First-principles data

InN / LDA / lattice parameter a: 3.498 Å / unit-cell parameter c: 5.655 Å / density ρ: 7.139 g/cm3 / avg. NN distance r_NN: 2.133 Å [experiment: a = 3.548, c = 5.703 Å, density 6.88 g/cm³ (wurtzite, 300 K)]
Sn3S2Se4 (C2/m), +1.5% biaxial strain in the (100) plane / PBE+D3(BJ) / lattice parameter a: 13.40 Å / unit-cell parameter b: 3.839 Å / unit-cell parameter c: 8.993 Å / density ρ: 5.460 g/cm3 / avg. NN distance r_NN: 2.653 Å / shortest center-to-vertex distance in the Sn coordination polyhedron: 2.597 Å
Si8CGe7 (Amm2), +2% uniaxial strain along [100] / r2SCAN / lattice parameter a: 3.898 Å / unit-cell parameter b: 15.23 Å / unit-cell parameter c: 10.71 Å / density ρ: 3.892 g/cm3 / avg. NN distance r_NN: 2.277 Å / shortest center-to-vertex distance in the Si coordination polyhedron: 1.938 Å
1T-SnSSe, +1% biaxial strain in the (0001) plane / PBE+D3(BJ) / lattice parameter a: 3.791 Å / unit-cell parameter c: 5.847 Å / density ρ: 5.242 g/cm3 / avg. NN distance r_NN: 2.654 Å / shortest center-to-vertex distance in the Sn coordination polyhedron: 2.626 Å / largest Sn–ligand distance in the first coordination shell: 2.710 Å
Zn₄MnEu₂ (P4/nmm) / PBE+U / lattice parameter a: 7.096 Å / unit-cell parameter c: 6.094 Å
Zn₃CdSO₃ (Pm) / PBEsol / lattice parameter a: 5.472 Å / unit-cell parameter b: 3.464 Å / unit-cell parameter c: 6.223 Å / density ρ: 5.473 g/cm3 / avg. NN distance r_NN: 2.026 Å / interaxial angle β in the conventional cell: 91.69 deg
PbBi₂La (P4/mmm) / PBEsol / lattice parameter a: 5.093 Å / unit-cell parameter c: 4.608 Å / density ρ: 10.62 g/cm3 / avg. NN distance r_NN: 3.434 Å
SnAg₃Cu₂ (Amm2), at 1.5 GPa / r2SCAN / lattice parameter a: 4.549 Å / unit-cell parameter b: 3.006 Å / unit-cell parameter c: 14.33 Å / density ρ: 9.653 g/cm3 / avg. NN distance r_NN: 2.656 Å / d_avg (Ag site to first-shell neighbours): 2.867 Å
Fe₂BiTiO₆ (R3), -2.4% uniaxial strain along [0001] / PBEsol / lattice parameter a: 5.306 Å / unit-cell parameter c: 13.72 Å / density ρ: 6.918 g/cm3 / avg. NN distance r_NN: 1.987 Å / shortest center-to-vertex distance in the Fe coordination polyhedron: 1.954 Å / largest Fe–ligand distance in the first coordination shell: 2.148 Å
MoPI (P6̄m2), at 2 GPa / rev-vdW-DF2 / lattice parameter a: 3.362 Å / unit-cell parameter c: 12.26 Å / density ρ: 7.027 g/cm3 / avg. NN distance r_NN: 2.612 Å / shortest center-to-vertex distance in the I coordination polyhedron: 2.791 Å / largest I–ligand distance in the first coordination shell: 2.791 Å
Si4C3Ge (Cm) / PBEsol / lattice parameter a: 12.32 Å / unit-cell parameter b: 3.194 Å / unit-cell parameter c: 5.763 Å / density ρ: 3.650 g/cm3 / avg. NN distance r_NN: 1.957 Å / interaxial angle β in the conventional cell: 117.5 deg
Rh5CoNiB3 (Cm) / PBE / lattice parameter a: 12.85 Å / unit-cell parameter b: 7.505 Å / unit-cell parameter c: 4.602 Å / interaxial angle β in the conventional cell: 90.10 deg
cinnabar HgTe, at 2 GPa / r2SCAN / lattice parameter a: 4.514 Å / unit-cell parameter c: 10.23 Å / density ρ: 9.053 g/cm3 / avg. NN distance r_NN: 2.729 Å / shortest center-to-vertex distance in the Hg coordination polyhedron: 2.729 Å / largest Hg–ligand distance in the first coordination shell: 2.729 Å [experiment: HgTe (F-43m) at ambient pressure: density 8.17 g/cm³]
MoCrBi4 (C2) / PBEsol / lattice parameter a: 12.60 Å / unit-cell parameter b: 6.714 Å / unit-cell parameter c: 9.514 Å / density ρ: 10.77 g/cm3 / avg. NN distance r_NN: 2.789 Å / interaxial angle β in the conventional cell: 131.0 deg
LaSb₅O₁₂ (R3̄m) / PBEsol / lattice parameter a: 7.320 Å / unit-cell parameter c: 16.50 Å / density ρ: 6.115 g/cm3 / avg. NN distance r_NN: 2.030 Å / shortest center-to-vertex distance in the O coordination polyhedron: 1.991 Å / largest O–ligand distance in the first coordination shell: 1.993 Å [experiment: a = 7.271, c = 16.467 Å (single crystal, 295 K, single-crystal XRD)]
Na₃SeS₂ (P4/mmm) / PBE / lattice parameter a: 3.147 Å / unit-cell parameter c: 12.14 Å / density ρ: 2.929 g/cm3 / avg. NN distance r_NN: 2.949 Å